| Formula | Symmetry | Case | Functional | Remark | Specific surface energy [J/m2] | experiment |
|---|---|---|---|---|---|---|
| hexagonal lanthanum oxide | - | (11-20) slab, film thickness 7.8 Å | MACE-MPA-0 (machine-learned potential) | - | 0.99 | - |
| In3PAs2 | I-4m2 | (100) slab, film thickness 4.3 Å | PET-OMat-S (machine-learned potential) | - | 0.40 | - |
| InBNSb | R3m | (11-20) surface, 9.0 Å film | DFT-PBE | doubtful: it includes the strain energy of another functional's geometry | 0.38 | - |
| CuAl | R-3m | (11-20) slab, film thickness 5.6 Å | PET-OMat-S (machine-learned potential) | - | 1.22 | - |
| fully lithiated graphite (LiC6) | - | (10-10) slab, film thickness 11.2 Å | DFT-PBEsol | - | 4.09 | - |
| Hg2CdS3 | P3m1 | (11-20) slab, film thickness 4.2 Å | DFT-PBE | - | 0.16 | - |
| AuPdSn2 | P-3m1 | (11-20) surface, 4.2 Å film | DFT-PBE | - | 0.62 | - |
| IrRu | P-6m2 | (11-20) slab, film thickness 8.1 Å | DFT-PBEsol | - | 3.72 | - |
| NaCl-type cadmium selenide | - | (001) slab, film thickness 8.6 Å | PBEsol+D3(BJ) | doubtful: it includes the strain energy of another functional's geometry | 0.66 | - |
| Al3Ag | P-6m2 | (11-20) slab, film thickness 13.0 Å | DFT-r2SCAN | - | 1.02 | - |
| HgPt3 | Pm-3m | (111) slab, film thickness 11.6 Å | DFT (LDA) | doubtful: it includes the strain energy of another functional's geometry | 1.54 | - |
| rock-salt zinc oxide | - | (110) slab, film thickness 6.0 Å | rigid-ion Morse (force field) | - | 1.92 | - |
| Al6WTi | C2/m | (010) slab, film thickness 3.8 Å | DFT-PBE | - | 1.86 | - |
| HfTiNbN3 | Imm2 | (010) surface, 6.5 Å film | DFT-PBE | doubtful: it includes the strain energy of another functional's geometry | 1.41 | - |
| VCoSi | Pnma | (010) surface, 5.3 Å film | DFT-r2SCAN | - | 3.19 | - |
| CuAlO2 | Pna21 | (100) surface, 10.4 Å film | DFT-PBEsol | - | 1.02 | - |
| SnNaP | P63mc | (11-20) slab, film thickness 5.9 Å | DFT-PBE | - | 0.48 | - |
| indium bismuthide | F-43m | (110) slab, film thickness 19.3 Å | DFT-PBE | - | 0.26 | - |
| In3As2Sb | P3m1 | (11-20) surface, 6.6 Å film | MS2 | doubtful: it includes the strain energy of another functional's geometry | 0.52 | - |
| theta-alumina | C2/m | (001) slab, film thickness 16.5 Å | PET-OMAD-S (machine-learned potential) | - | 1.67 | Al2O3 (phase not stated): mean surface energy 0.905 J/m² (polycrystal) |
| rock-salt InN | Fm-3m | (001) surface, 7.1 Å film | PET-OMat-S (machine-learned potential) | - | 0.67 | - |
| GaIn2ScO6 | P-6m2 | (11-20) slab, film thickness 6.9 Å | SevenNet-l3i5 (machine-learned potential) | - | 1.03 | - |
| wurtzite AlSb | P63mc | (10-10) surface, 15.1 Å film | DFT-PBEsol | - | 0.55 | - |
| pyrite-type magnesium ditelluride | Pa-3 | (111) slab, film thickness 4.1 Å | PBE+D3(BJ) | doubtful: it includes the strain energy of another functional's geometry | 0.98 | - |
| InGaO3 | R-3 | (0001) slab, film thickness 9.4 Å | PBE+D4 | doubtful: it includes the strain energy of another functional's geometry | 1.42 | - |
| TaRuNiAl | P4mm | (110) surface, 10.7 Å film | SevenNet-0 (machine-learned potential) | - | 1.61 | - |
| Sn2Cd2Ni3 | C2/m | (001) slab, film thickness 9.8 Å | DFT-PBE | - | 0.79 | - |
| Ca4P2O | I4/mmm | (100) surface, 11.1 Å film | DFT-PBEsol | - | 0.97 | - |
| NiCoSi4 | C2/m | (001) slab, film thickness 12.9 Å | DFT-r2SCAN | doubtful: it includes the strain energy of another functional's geometry | 1.99 | - |
| TiHfGeSi3 | C2 | (100) slab, film thickness 8.6 Å | DFT-PBEsol | - | 1.83 | - |
| platinum | Fm-3m | (001) slab, film thickness 9.8 Å | EAM (force field) | - | 1.65 | Pt (Fm-3m): mean surface energy 2.49 J/m² (by extrapolating the liquid's surface tension to 0 K) |
| vacancy-ordered double perovskite cesium hexachlorotitanate | - | (111) slab, film thickness 17.6 Å | PET-MAD-S 1.6 (machine-learned potential) | - | 0.08 | - |